When Nb2O5 (space group I4/mmm) is calculated with LDA, the cell volume per atom is 18.6 Å^3/atom. When Nb2O5 (C2/c) is measured, the volume is 11.91 Å³/atom (diffraction).